Formula & Space group & Case & expt. & Functional & Remark & Result \\
\hline
ZrCS & C2/m, monoclinic & under biaxial strain of -1% in the (001) plane & - & DFT-PBE & - & density of states within about 0.2 eV of the Fermi level 0.266 states/eV per atom; energy relative to the unstrained cell 2.153 meV/atom; mean in-plane stress, positive in tension -1.933 GPa \\
Ba3Sr & P63/mmc & - & - & PBE+D3 & - & density of states within about 0.2 eV of the Fermi level 1.446 states/eV per atom \\
TiIn & Pm-3m & - & - & PET-OMat-S (machine-learned potential) & without LO-TO splitting & highest zone-center phonon 206 cm-1 \\
KI & Fm-3m & at 2 GPa & KI (Fm-3m) at ambient pressure: a = 7.07 Å (298 K); KI (NaCl type, Fm-3m) at ambient pressure: density 3.114 g/cm³ & DFT-r2SCAN & - & lattice constant a 6.818 Å; density 3.479 g/cm³; mean distance to the nearest neighbour 3.409 Å; shortest distance from K to its first shell of neighbours 3.409 Å; longest distance from K to its first shell of neighbours 3.409 Å; change in volume -11.27 % \\
MgGe2ZrO5 & P3m1 & +0.75% biaxial strain in the (0001) plane & - & DFT-r2SCAN & - & hole mass (harmonic mean over directions) 4.176 m_e \\
ReSeTe & P6̄m2, hexagonal & - & - & PBE+D3(BJ) & - & density of states within about 0.2 eV of the Fermi level 0.862 states/eV per atom; spin polarisation near the Fermi level 13.58 %; largest spin moment on one atom 0.514 μB \\
V₂O₅ & Cmmm, orthorhombic & at the lattice parameters of Ta₂O₅ & - & LAK & - & density of states within about 0.2 eV of the Fermi level 0.222 states/eV per atom \\
K₂TaPO₆ & Fm3̄m, cubic & - & - & PET-OMAD-S (machine-learned potential) & - & volume 10 Å³/atom \\
AlB₃N₄ & Imm2, orthorhombic & at 3 GPa & - & GLLB-SC & - & electron effective mass 0.69 m_e \\
InGaSSe & - & two-dimensional (2D) nanosheet & - & HSE03 & - & electron affinity 4.4 eV \\
Fe₃RuPtNi & P4mm, tetragonal & - & - & DFT-PBEsol & not the ground state & density 11.76 g/cm³; mean distance to the nearest neighbour 2.472 Å; lattice constant a 3.018 Å; lattice constant c 8.101 Å; mean distance from the Ru site to its 14 nearest neighbours 2.699 Å \\
Si2GeN4 & P21/m & +1% uniaxial strain along [010] & - & PET-OMAD-S+D3(BJ) (machine-learned potential) & without LO-TO splitting & highest zone-center phonon 1008 cm-1 \\
rock-salt LaP & Fm-3m & - & - & DFT-PBEsol & without LO-TO splitting & highest zone-center phonon 169 cm-1 \\
Rb₂EuTa₂O₇ & Cmcm, orthorhombic & - & - & PBE+U & - & computed gap between filled and empty bands at the mesh's k-points, which can be wider than the band gap (0 if under 0.1 eV) 0.35 eV \\
HfSnS₂Se₂ & - & two-dimensional (2D) nanosheet, isotropic in-plane strain of +1.6% & - & DFT-PBEsol & - & work function 6.2 eV \\
HfZrTi2O8 & Pmmm & +2% biaxial strain in the (001) plane & - & DFT-PBE & doubtful & electron effective mass 1.04 m_e \\
Ti₂VCN₂ & Imm2, orthorhombic & - & - & DFT-PBE & - & density of states within about 0.2 eV of the Fermi level 0.476 states/eV per atom \\
Ga₃TeSeS & - & two-dimensional (2D) nanosheet, isotropic in-plane strain of +0.75% & - & DFT-PBE & - & electron affinity 3.8 eV \\
Cd2STe & P3m1 & -0.5% uniaxial strain along [11-20] & - & DFT-PBEsol & - & energy relative to the unstrained cell 0.049 meV/atom; uniaxial stress, positive in tension -0.154 GPa \\
CsCl-type TaW & - & - & - & DFT-PBE & - & formation energy -0.1 eV/atom \\
In₂GaBP₄ & Pm, monoclinic & - & - & SevenNet-0 (machine-learned potential) & - & volume 20 Å³/atom \\
ScYGaN₃ & Cm, monoclinic & - & - & SevenNet-l3i5 (machine-learned potential) & without LO-TO splitting & highest zone-center phonon 649 cm-1 \\
Rb2NiO2 & I4/mmm & - & - & DFT-PBEsol & - & formation energy -1.1 eV/atom \\
half-Heusler YPtBi & - & uniaxial strain ∥ [111]: +2% & - & RPBE & - & lowest optical phonon at the zone centre (negative if imaginary) 96.92 cm⁻¹ \\